Computed values

crystal, space group, experiment, method, result
MgGeN₂, I4̄2d, "MgGeN2 (Pna21): band gap 4.28 eV (film, optical transmittance)", DFT-HSE06, calculated Eg 4.00 eV
tsumoite (BiTe), -, -, rev-vdW-DF2, calculated Eg 0.00 eV
NaVO₃, Cc, NaVO3 (C2/c): formation enthalpy -1151 kJ/mol (298 K), DFT-r2SCAN, formation enthalpy -2.44 eV/atom
GeP₂Br₂, P2₁, -, r²SCAN+rVV10, energy separation to the next band at the valence band maximum 1.54 eV; minimum energy separation to the next conduction band for states near the CBM 0.26 eV; smallest energy separation to the next band among states near the valence band maximum 1.19 eV; abs(Ec↑ − Ec↓) 0.00 eV; energy separation between the VBM and the opposite-spin valence band edge 0.00 eV; hole effective mass averaged in the layer plane 0.31 m0
RbP₄N₇, Pnma, -, DFT-HSE06, calculated Eg 5.32 eV
HfSb₂O₆, P3, -, r²SCAN+rVV10, me* 0.68 m0
AcRu2As2, I4/mmm, -, DFT-r2SCAN, volumetric mass density 9.52 g/cm³; energy above the lowest-energy combination of other phases 12 meV per atom; cohesion energy 5.21 eV/atom; density of states at the Fermi energy 0.61 per eV per atom
Li3Y3PbBi2, P-6m2, -, DFT-r2SCAN, "unscreened plasma frequency ωp from the r²SCAN functional 2.07 eV; r2SCAN square-wire resistivity ρ (w = 8 nm, T = 300 K) 89.0 μΩ-cm; r2SCAN electron-phonon resistivity at 77 K in the Ziman approximation 11.38 μΩ-cm; temperature coefficient of resistivity (TCR) due to electron-phonon scattering at 300 K 0.36 % per K; τ_Drude (300 K, r2SCAN) 18.9 fs; resistivity ratio of the least conductive to the most conductive direction at the r2SCAN level 2.43"